Calculated properties

formula, space group, system, method, remark, result, measured
orthorhombic CsRbTe₂, Pmc2₁, +2% biaxial strain in the (001) plane, vdW-DF-cx, -, theoretical band-gap energy 1.06 eV, -
tetragonal AuBa₂CoN, P4/mmm, -, DFT-HSE06, without LO-TO splitting, highest Γ-point phonon frequency 756 cm-1, -
cubic Co₃Mn, Pm-3m, -, OFR2, -, average DOS within approximately ±0.2 eV of the Fermi level 1.558 states/eV per atom; average electron speed at the Fermi level 2.483 10⁵ m/s; spin polarization ratio near the Fermi energy -0.71 %; highest spin magnetic moment among all atomic sites 2.188 μ_B, "Co0.75Mn0.25 (alloy, Fm-3m): ordered moment 0.6 μB (for Co, average moment)"
tetragonal IrMo, P4/mmm, -, AM05, -, ΔEf -0.31 eV/atom, -
monoclinic Ba₂BiO₆Ta, -, -, DFT-r2SCAN, -, average volume per atom 15.8 A^3/atom, -
tetragonal silver aluminum oxide, I-42d, -, r²SCAN+D4, -, ΔEf -2.17 eV/atom, -
rhombohedral Al₃As₂In₄Sb₅, R3m, +3% uniaxial strain along [0001], BEEF-vdW, without LO-TO splitting, highest Γ-point phonon frequency 319 cm-1, -
MnRh2Al3, P4/mmm, -, DFT (LDA), -, average volume per atom 12.5 A^3/atom, -
L10 iron platinum, -, +1% uniaxial strain along [100], DFT-PBEsol, -, softest optical mode frequency at q = 0 (negative if unstable) 166.6 cm-1, -
monoclinic BiInNa₂Se₄, P2/m, -, DFT-PBEsol, -, B0 39 GPa, -
hexagonal AlCSc₃, P6₃/mmc, -, r²SCAN+rVV10, -, average volume per atom 18.5 A^3/atom, -
Ga4BP4Sb, R3m, at 9 GPa, PET-OMAD-S (machine-learned potential), -, average volume per atom 17.9 A^3/atom, -
C15 TaV₂, -, +1.6% biaxial strain in the (111) plane, SCAN+rVV10, -, average DOS within approximately ±0.2 eV of the Fermi level 1.388 states/eV per atom; elastic strain energy 2.405 meV/atom; mean in-plane stress σ∥ (positive = tensile) 2.792 GPa, -
tetragonal BaN₂Si, I-42d, +0.8% biaxial strain in the (110) plane, SOGGA11, -, average volume per atom 14.3 A^3/atom, "unstrained BaN2Si (Cmce): volume 15.09 Å³/atom (150 K, diffraction)"
CaScNi2Al4, Amm2, -, WC, -, average DOS within approximately ±0.2 eV of the Fermi level 0.521 states/eV per atom, -
orthorhombic barium antimonate, Pbam, -, AM05, -, average volume per atom 13.7 A^3/atom, "BaSb2O6 (P-31m): volume 15.59 Å³/atom (294 K, diffraction)"
BeAg2TiSe4, I-4, at 3 GPa, DFT (LDA), -, theoretical band-gap energy 0.92 eV, -
tetragonal AgSe₄SiTl, I-4, -, r²SCAN+SOC, -, ΔEf -0.37 eV/atom, -
tetragonal Ge₂NbW₂Zr, P4mm, -, TM, -, average volume per atom 16.9 A^3/atom, -
orthorhombic Pd₃Pt, Cmmm, -, DFT-PBEsol, -, average volume per atom 14.6 A^3/atom, -
orthorhombic La₅Si, Cmmm, -, DFT-PBEsol, -, B0 39 GPa, -
triclinic O₄RbSe, P-1, -, HISS, -, theoretical band-gap energy 7.08 eV, -
trigonal Al₂Ga₂N₃P, P3m1, -, DFT-PBEsol, -, softest optical mode frequency at q = 0 (negative if unstable) 73.86 cm-1, -
hexagonal GePtSi, P-62m, -, DFT-r2SCAN, doubtful: it relaxed to a cell whose proportions differ from the given one's by over 8%, ΔEf -0.06 eV/atom, -
orthorhombic Mo₃Ni, Cmmm, -, EAM (force field), doubtful: it relaxed to a cell whose proportions differ from the given one's by over 8%, average volume per atom 14.9 A^3/atom, -
rock-salt TiC, Fm-3m, +1% uniaxial strain along [111], MEAM (force field), without LO-TO splitting, highest Γ-point phonon frequency 698 cm-1, -
tetragonal MgN₄SrTi₂, P4mm, -, DFT-PBEsol, without LO-TO splitting, highest Γ-point phonon frequency 837 cm-1, -
orthorhombic As₂Co₄GeSiY₂, Amm2, -, DFT-r2SCAN, -, average volume per atom 15.4 A^3/atom, -
orthorhombic LaLiMgPd₂, F222, -, DFT-HSE06, -, theoretical band-gap energy 0.00 eV, -
Sc2SeTe, P63/mmc, -, DFT (LDA), -, average DOS within approximately ±0.2 eV of the Fermi level 0.592 states/eV per atom, -
tetragonal AuGaZr₂, I4/mmm, -, DFT-PBEsol, -, average DOS within approximately ±0.2 eV of the Fermi level 0.893 states/eV per atom; average electron speed at the Fermi level 4.288 10⁵ m/s; Hill shear modulus 33.18 GPa; E_Hill 91.77 GPa; stiffness matrix element C11 160.3 GPa; stiffness matrix element C12 100.5 GPa, -
SrSn2Ge2, P-3m1, -, DFT-PBEsol, without LO-TO splitting, highest Γ-point phonon frequency 173 cm-1, -